Computed values

rev-vdW-DF2 run on perovskite SmScO3 finished: lattice parameter a = 5.780 angstrom, length of lattice vector b = 7.962 angstrom, c = 5.515 angstrom; vs experiment: a = 5.759, b = 7.963, c = 5.528 Å (orthorhombic perovskite, Pnma setting, powder X-ray diffraction, on the paper's own axes)
r2SCAN0 run on cubic perovskite CsCaCl3 [Pm-3m] finished: lattice parameter a = 5.407 angstrom; vs experiment: a = 5.396 Å (perovskite)